[HSE] Cu2HgSSe3Si (010) surface in Cm, 8.0 Å slab: electron affinity = 4.32 eV
[SevenNet-0 (machine-learned potential)] tetragonal O3SrTi: heat of formation = -3.18 eV per atom [experiment: O3SrTi (perovskite, Pm-3m): formation enthalpy -3.427 eV/atom (galvanic cell measurements)]
[N12] CuAl11 intermetallic in C2/m, (100) surface, 14.5 Å slab: theoretical band-gap energy = 0.00 eV
[r²SCAN] In2O7Si2 in C2/m, zirconium substituting for indium, substituted fraction x = 1/8: ΔE_sub = -3.31 eV
[HISS] calcium manganese antimonide (CaMnSb2) in P4/nmm, (100) surface, 8.6 Å slab (remark: not the ground state; doubtful: it includes the strain energy of another functional's geometry): surface formation energy = 0.99 J m-2
[HSE06+D3(BJ)] zirconium telluride (Zr3Te2) in I4/mmm, selenium substituting for tellurium, substituted fraction x = 1/10: D(E) averaged from about 0.4 eV below to about 0.4 eV above EF = 0.409 states/eV per atom
[r²SCAN] Ba3Sb2O in Pbam, Bi substituting for Sb (site 1 of 2), 1 in 16: a = 12.56 angstrom, unit-cell parameter b = 12.82 angstrom, cell length c = 5.117 angstrom, mean separation between the doped site and its nearest neighbour (NN) = 2.954 angstrom, relative variation of the volume per atom = 0.296 %
[GGA-PBEsol] InAlN2 in Pna21, (010) surface, 6.6 Å film: surface formation energy = 1.86 J m-2
[r²SCAN] V9Zn2Si16 in P1, close pair (remark: doubtful): pair association energy (negative favors association) = 0.136 eV
[r²SCAN] C2Hf2NZr (11-20) surface in P-3m1, 8.1 Å slab: mean nearest-neighbour (NN) spacing = 2.204 angstrom, vertical distance between the film's topmost and bottommost nuclei = 6.491 angstrom, shortest interatomic contact = 2.154 angstrom
[BEEF-vdW] MgTeMoO6, Ta substituting for Mo in a sheet, 1 in 4: electron affinity = 7.84 eV
[r²SCAN] Ni4Au3In2 intermetallic in C2/m: heat of formation = -0.04 eV per atom
[r²SCAN] Ti6VRh5 intermetallic in C2/m, nickel substituting for rhodium (next to 4 Rh, 8 Ti and 2 V), substituted fraction x = 1/15: a = 4.316 angstrom, unit-cell parameter b = 12.93 angstrom, cell length c = 6.256 angstrom, mean distance between the dopant and its 14 nearest neighbours = 2.817 angstrom, relative variation of the volume per atom = -0.496 %
[r²SCAN+rVV10] Pt7Ni5 intermetallic in P2/m, neutral platinum-site vacancy (next to 7 Ni and 5 Pt), Pt-rich environment, 24 atoms per supercell (remark: doubtful: it includes the strain energy of another functional's geometry): defect formation energy = 1.73 eV
[SCAN+rVV10] La2Rh4AgAs3 in P-4m2, neutral Rh vacancy (site 2 of 3), 30-atom cell, from the pure elements (remark: doubtful: it includes the strain energy of another functional's geometry): defect formation energy = 1.76 eV
[GGA-PBEsol] barium platinum silicide (BaPt4Si4) in I4/m: bulk modulus K = 137 GPa